Computed values

[HSE06] Tl2GeO3 in Cmc2_1: calculated energy gap = 3.33 eV
[r2SCANh] Sc2MoO6 in P321: calculated energy gap = 3.52 eV
[DD-r2SCANH with spin-orbit coupling] zinc silicate phase III: calculated energy gap = 6.62 eV [expt.: Zn2SiO4 (willemite, R-3): band gap = 5.4 eV]
[r2SCAN] TeSO5 in P-1: calculated energy gap = 3.90 eV
[DD-r2SCANH with spin-orbit coupling] wurtsalt ZnZrN2 in P3m1: calculated energy gap = 3.33 eV
[HSE06] lithium niobite in P6_3/mmc: calculated energy gap = 2.40 eV
[r2SCAN] Zn2SnSiP4 in I-4: calculated energy gap = 1.47 eV
[HSE06] SrMgCl4 in P2/c: calculated energy gap = 6.52 eV
[HSE06] Sr3VO6 in Cmc2_1: calculated energy gap = 2.32 eV
[HSE06] TlCuZrTe3 in Cmcm: calculated energy gap = 0.31 eV
[an optimally tuned hybrid with spin-orbit coupling] tetragonal zirconium oxysulfide in P4/nmm: calculated energy gap = 1.66 eV
[HSE06] K3NaW2O8 in C2/c: calculated energy gap = 6.44 eV
[r2SCAN] CaSnF4 in P4/nmm: calculated energy gap = 3.89 eV
[HSE06] marcasite-type RuAs2 in Pnnm: calculated energy gap = 0.96 eV [expt.: band gap = 0.69 eV (powder, temperature-dependent resistivity)]
[HSE06] TbBiSe3 in R3m (remark: 4f levels left out): calculated energy gap = 1.69 eV
[r2SCAN] Hf2GaN in P63/mmc: calculated energy gap = 0.00 eV
[r2SCAN+rVV10] anti-bixbyite magnesium phosphide: calculated energy gap = 1.92 eV [expt.: band gap = 1.6 eV (approximate value)]
[HSE06] KLi3PbO4 in P-1: calculated energy gap = 3.00 eV
[HSE06] calcium squarate in I4/mcm: calculated energy gap = 3.59 eV
[r2SCANh] BaTe2O6 in Cmcm: calculated energy gap = 3.34 eV
[r2SCAN+U] BaCu3Sn4O12 in Im-3: calculated energy gap = 2.02 eV
[r2SCAN] Ti3PtC2 in P6_3/mmc: calculated energy gap = 0.00 eV
[r2SCAN] strontium selenate in Pbcn: calculated energy gap = 2.89 eV
[HSE06] KErTe2 in R-3m (remark: 4f levels left out): calculated energy gap = 1.95 eV
[r2SCAN+rVV10] Zr2GeAsTe2 in P-4m2: calculated energy gap = 0.00 eV
[HSE06 with spin-orbit coupling] CsSb2S4 in P-1: calculated energy gap = 1.91 eV [expt.: optical gap = 2.05 eV (at an unstated temperature)]
[G0W0 with spin-orbit coupling] Ga2GeTe in I-42d: calculated energy gap = 0.90 eV
[HSE06] rock-salt BaTe in Fm-3m: calculated energy gap = 2.30 eV
[DD-r2SCANH with spin-orbit coupling] Sb4O5Br2 in P2_1/c: calculated energy gap = 3.62 eV [expt.: band gap = 3.4 eV (powder, UV-vis absorption edge)]
[TASK] orthorhombic lanthanum gallate in Pnma: calculated energy gap = 5.30 eV [expt.: band gap = 4.4 eV (orthorhombic perovskite)]
[HSE06] Ge(NH2)2F2 in C2/m: calculated energy gap = 5.71 eV
[HSE06] HfSnO4 in P2/c: calculated energy gap = 5.28 eV